Calculations on As3BaW in C2/m, monoclinic (pressure: 1.5 GPa) with r2SCAN yield a density of states within about 0.2 eV of the Fermi level of 0.341 states/eV per atom. With PBEsol, we obtain for MgIr2Sn2 in P-3m1 (+0.75% biaxial strain in the (11-20) plane) a lowest optical phonon at the zone centre (negative if imaginary) of 73.79 cm⁻¹. Calculations on hexagonal LiZnSb in P63mc with PBEsol (remark: without LO-TO splitting) yield a highest zone-center phonon frequency of 258 cm⁻¹. Calculations on Cr3N in P6322, hexagonal with LDA yield a volume of 9.7 Å³ per atom. As measured, As4Mg (P41212) has a volume of 22.91 Å³/atom (diffraction). Calculations on As4Mg in P21/c, monoclinic with PBEsol+D3 yield a volume of 22.7 Å³ per atom. Experimentally, SrMoO4 (I41/a) has a refractive index of 1.91 (at 589 nm). With HSE06+BSE, we obtain for SrMoO4 in I41/amd a binding energy of the lowest direct exciton of 2.087 eV, an energy of the lowest bright exciton of 3.667 eV and a refractive index at 589 nm with excitons of 1.860. With PBEsol, we obtain for AsBe4Na4P3 in I4mm, tetragonal (pressure: 3 GPa) a static dielectric constant of 12.0. With r2SCAN, we obtain for MgCd4O5 in I4/m (+2% biaxial strain in the (100) plane, other dimensions held) a computed smallest direct gap of 1.536 eV. Calculations on CaCdHP in P63mc, hexagonal with evGW0@PBEsol yield a computed smallest direct gap of 2.398 eV. With r2SCAN, we obtain for C3PbSi3Sn in Pm, monoclinic a lowest optical phonon at the zone centre (negative if imaginary) of 72.14 cm⁻¹. Measurements on Ta (Im-3m) find a resistivity of 12.4 μΩ cm (bulk). With r2SCAN, we obtain for Ta in Im-3m a resistivity at 300 K of 14.4 μΩ cm. Calculations on Hg2MgTe3 in Imm2, orthorhombic with PET-OMAD-S (machine-learned potential) yield a volume of 34.2 Å³ per atom.